When CdSnGeO5 [C2/c] is calculated with DFT (r2SCAN), the cell length a is 6.801 Å, the lattice parameter b is 8.939 Å and the c-axis length is 7.339 Å.
We ran DFT (r2SCAN) on a free-standing 2D crystal of Pt3Se4Te2 and found that its cell length a is 3.798 Å, its lattice parameter b is 19.72 Å and its vertical height h between the lowest and highest atoms is 2.866 Å.
We ran hybrid DFT (HSE06) on Pd incorporated on the Ti sublattice in anatase TiO2 (10% Pd-doped) and found that its cell length a is 3.781 Å, its c-axis length is 9.518 Å, its average distance from the dopant site to its 6 nearest neighbors is 1.968 Å and its ΔV_atom/V_atom is 0.368 %.
When BaNi2SnSb [P4/nmm] is calculated with DFT (r2SCAN), the cell length a is 4.549 Å, the c-axis length is 10.57 Å, the volumetric mass density is 7.518 g/cc, the nearest-neighbor distance averaged over all atoms is 2.781 Å and the separation of the closest pair of atoms is 2.600 Å.
We ran DFT (r2SCAN) on parkerite-type Ni3Bi2Se2 and found that its cell length a is 11.22 Å, its lattice parameter b is 8.210 Å and its c-axis length is 8.093 Å.
When Br incorporated on the S sublattice (site 1 of 2) in Ag2Ga2S3Te [C2, no. 5] (site fraction 1/12) is calculated with DFT (r2SCAN), the cell length a is 12.57 Å, the lattice parameter b is 5.752 Å, the c-axis length is 6.064 Å, the average distance from the dopant site to its 4 nearest neighbors is 2.791 Å and the ΔV_atom/V_atom is 2.570 %.
When Sn incorporated on the Si sublattice in wurtz-stannite Cu2CdSiSe4 (site fraction 1/4) is calculated with DFT (r2SCAN), the cell length a is 8.071 Å, the lattice parameter b is 6.877 Å, the c-axis length is 6.614 Å, the average distance from the dopant site to its 4 nearest neighbors is 2.555 Å and the ΔV_atom/V_atom is 2.374 %.
When La3Pd2Sn4 [C2/m, no. 12] is calculated with DFT (r2SCAN), the cell length a is 11.70 Å, the lattice parameter b is 4.711 Å and the c-axis length is 9.041 Å.
We ran DFT (r2SCAN) on YSc4AlN6 [Pmm2, no. 25] and found that its cell length a is 3.178 Å, its lattice parameter b is 4.552 Å and its c-axis length is 9.556 Å.
When BaSr3Zr4O12 [Pm, no. 6] is calculated with DFT (r2SCAN), the cell length a is 5.844 Å, the lattice parameter b is 8.260 Å and the c-axis length is 5.862 Å.
We ran DFT (r2SCAN) on Hf3MnIr2 [P4/mmm, no. 123] and found that its cell length a is 3.256 Å and its c-axis length is 9.494 Å.
When S incorporated on the Se sublattice in La2AsSe [P4/mmm, no. 123] (site fraction 1/8) is calculated with DFT (r2SCAN), the cell length a is 4.342 Å, the c-axis length is 6.130 Å, the average distance from the dopant site to its 6 nearest neighbors is 3.012 Å and the ΔV_atom/V_atom is -0.585 %.
When LuCu2O4 [I41/a] is calculated with DFT-PBEsol, the cell length a is 5.548 Å and the c-axis length is 9.461 Å.
We ran DFT (r2SCAN) on Sb incorporated on the Si sublattice (site 2 of 2) in LuSi2NbO8 [I-4, no. 82] (site fraction 1/8) and found that its cell length a is 4.780 Å, its c-axis length is 10.51 Å, its average distance from the dopant site to its 4 nearest neighbors is 1.875 Å and its ΔV_atom/V_atom is 2.221 %.
We ran DFT (r2SCAN) on Ca3MgAg2 [P4/mmm, no. 123] and found that its cell length a is 3.684 Å, its c-axis length is 12.01 Å, its volumetric mass density is 3.672 g/cc, its nearest-neighbor distance averaged over all atoms is 3.230 Å and its separation of the closest pair of atoms is 3.171 Å.
When Mn substituting for Pt in PtN2 [Pa-3] (25% Mn) is calculated with hybrid DFT (HSE06), the cell length a is 4.768 Å, the average distance from the dopant site to its 6 nearest neighbors is 2.058 Å and the ΔV_atom/V_atom is -0.936 %.
We ran DFT (r2SCAN) on La4CuZn [P4/mmm, no. 123] and found that its cell length a is 3.779 Å and its c-axis length is 12.62 Å.
When LiBa2ReN4 [P2_1/m, no. 11] is calculated with hybrid DFT (HSE06), the cell length a is 6.524 Å, the lattice parameter b is 5.985 Å and the c-axis length is 7.511 Å. When it is measured, a = 6.51, b = 5.989, c = 7.374 Å (single crystal, single-crystal X-ray diffraction, on the paper's own axes).
We ran DFT (r2SCAN) on Ti incorporated on the Cu sublattice in chalcopyrite CuAlS2 (site fraction 1/8) and found that its cell length a is 5.337 Å, its c-axis length is 10.48 Å, its average distance from the dopant site to its 4 nearest neighbors is 2.443 Å and its ΔV_atom/V_atom is 1.656 %.
We ran DFT (r2SCAN) on Al incorporated on the Ga sublattice in Zr4GaSb [P4/mcc, no. 124] (site fraction 1/4) and found that its cell length a is 6.777 Å, its c-axis length is 5.651 Å, its average distance from the dopant site to its 10 nearest neighbors is 2.868 Å and its ΔV_atom/V_atom is 0.339 %.
We ran r2SCAN+D3(BJ) on HgAt2 [P4_2/nmc, no. 137] and found that its cell length a is 4.531 Å and its c-axis length is 12.79 Å.
We ran DFT (r2SCAN) on a free-standing 2D crystal of TiSn2S6 and found that its cell length a is 6.264 Å and its vertical height h between the lowest and highest atoms is 2.864 Å.
We ran DFT (r2SCAN) on Ga incorporated on the Sn sublattice in Ag6SnSb [P4/mmm, no. 123] (site fraction 1/4) and found that its cell length a is 4.222 Å, its c-axis length is 8.477 Å, its average distance from the dopant site to its 12 nearest neighbors is 2.923 Å and its ΔV_atom/V_atom is -1.194 %.
We ran DFT (r2SCAN) on YGa6 [P4/nbm] and found that its cell length a is 5.925 Å and its c-axis length is 7.514 Å. In experiments on YGa6 (P4/nbm), a = 5.947, c = 7.549 Å (diffraction).